DFT results

DFT (r2SCAN) run on trigonal HfTaMoC₃ in P3m1, under +3% shear between [1-100] and [11-20] finished: mean distance to the nearest neighbour = 2.207 Å, shortest distance from Hf to its first shell of neighbours = 2.243 Å, longest distance from Hf to its first shell of neighbours = 2.318 Å
DFT-PBEsol run on NaCl-type ZrAs finished: bulk modulus = 130 GPa
DFT-PBEsol run on double perovskite Ba₂ZnMoO₆, -2.25% equibiaxial strain in (001) finished: electron effective mass = 1.43 m_e
DFT (LDA) run on orthorhombic SnC₂O₆ in C222 (remark: doubtful) finished: hole mass (harmonic mean over directions) = 1.816 m_e
SevenNet-l3i5 (machine-learned potential) run on monoclinic Si₂CO₆ in C2, -1% axial strain in the [010] direction finished: volume = 10.7 Å³/atom
hybrid DFT (HSE06) run on Au6CdZrSe6 in R3, +1.5% biaxial strain in the (0001) plane finished: theoretical smallest direct gap = 1.385 eV
PET-OMat-S (machine-learned potential) run on rutile MgF₂ in P4₂/mnm finished: lowest optical phonon at the zone centre (negative if imaginary) = -37.39 cm⁻¹
DFT-PBEsol run on Sc2InGaO6 in R3 finished: elastic constant C33 = 252.4 GPa, elastic constant C44 = 74.12 GPa, Poisson's ratio (Hill average) = 0.318, longitudinal speed of sound in a polycrystal = 7.280 km/s, transverse speed of sound in a polycrystal = 3.761 km/s, elastic Debye temperature = 557.3 K
DFT-PBE run on hcp Cd in P6₃/mmc finished: volume = 22.6 Å³/atom [measured: volume = 21.59 Å³/atom (diffraction)]
GFN1-xTB (tight binding) run on hexagonal MoSSe in P-6m2, +1% axial strain in the [11-20] direction (remark: doubtful: it relaxed to a cell whose proportions differ from the given one's by over 8%) finished: theoretical band gap = 0.48 eV [measured: MoSSe (Janus 1H monolayer, P3m1): optical gap = 1.75 eV (monolayer, 77 K, photoluminescence)]
PBEsol+D3(BJ) run on trigonal Se finished: lowest optical phonon at the zone centre (negative if imaginary) = 127.2 cm⁻¹
PBE+SOC run on orthorhombic Ti₂SiGe in Pmmm, -0.5% equibiaxial strain in (001) finished: theoretical band gap = 0.00 eV
DFT-PBEsol run on β-Si₃N₄ finished: volume = 10.5 Å³/atom [measured: volume = 10.40 Å³/atom (295 K, diffraction)]
DFT (r2SCAN) run on Ag3In3AuSb in Pmm2 finished: density of states within about 0.2 eV of the Fermi level = 0.324 states/eV per atom
DFT (r2SCAN) run on tetragonal CoAgAl₂ in P4/mmm, -2% equibiaxial strain in (001) finished: magnetic moment = 0.13 μB/atom
DFT (LDA) run on trigonal S in P3₂21 finished: volume = 21.3 Å³/atom [measured: S (Fddd): volume = 25.76 Å³/atom (298 K, diffraction)]
revPBE+D3(BJ) run on orthorhombic CdTe₅ in Pmna finished: theoretical band gap = 0.00 eV
DFT-PBEsol run on monoclinic BiSc₃N₄ in C2/m finished: electron effective mass = 0.53 m_e
DFT-PBEsol run on HgZnSiSe2S2 in P-4 finished: theoretical band gap = 1.11 eV
DFT-PBEsol run on orthorhombic GeSi₂O₆ in C222, +1.5% uniaxial deformation along [010], cell otherwise fixed finished: energy relative to the unstrained cell = 1.196 meV/atom, uniaxial stress, positive in tension = 2.205 GPa
DFT-PBEsol run on rhombohedral Zr₄WC₅ in R-3m, -1.5% axial strain in the [0001] direction finished: density of states within about 0.2 eV of the Fermi level = 0.236 states/eV per atom, energy relative to the unstrained cell = 3.507 meV/atom, uniaxial stress, positive in tension = -6.080 GPa
DFT (r2SCAN) run on hexagonal BaSi₂ in P6/mmm finished: formation energy = -0.39 eV/atom [measured: BaSi2 (Pnma): formation enthalpy = -36.6 kcal/mol, or -0.529 eV/atom (298 K)]
DFT-PBE run on tetragonal Mg₂GeZnS₄ in P4mm finished: formation energy = -0.88 eV/atom
DFT (r2SCAN) run on 2H-SiC in P6₃mc, initialized in the wurtzite phase finished: energy relative to the P3m1 structure = 3.86 meV/atom
SevenNet-l3i5 (machine-learned potential) run on tetragonal PtCd₂Zn in P4/mmm finished: volume = 18.3 Å³/atom
DFT-PBEsol run on CsSr4 in R-3m finished: formation energy = 0.07 eV/atom
DFT (r2SCAN) run on hexagonal Na₆PBi in P-6m2 finished: volume = 26.8 Å³/atom
DFT (LDA) run on monoclinic RhCu₃Al₈ in C2 finished: formation energy = -0.32 eV/atom
DFT-PBEsol run on trigonal B₃AlN₂P₂ in P3m1 finished: bulk modulus = 199 GPa
DFT (LDA) run on matlockite PbFCl, (001) plane strained biaxially by +3%, remaining dimensions unchanged finished: hole mass (harmonic mean over directions) = 1.460 m_e
GFN1-xTB (tight binding) run on InN in F-43m (remark: without LO-TO splitting) finished: highest zone-center phonon = 425 cm-1 [measured: InN (F-43m): highest zone-centre phonon = 457 cm⁻¹ (film, Raman scattering)]
HSE06@PBE run on rhombohedral InGaO₃ in R3c, lattice parameters set to BiGaO₃ values finished: theoretical smallest direct gap = 2.752 eV [measured: unstrained InGaO3 (β-Ga2O3 type, C2/m): band gap = 3.3 eV (approximate)]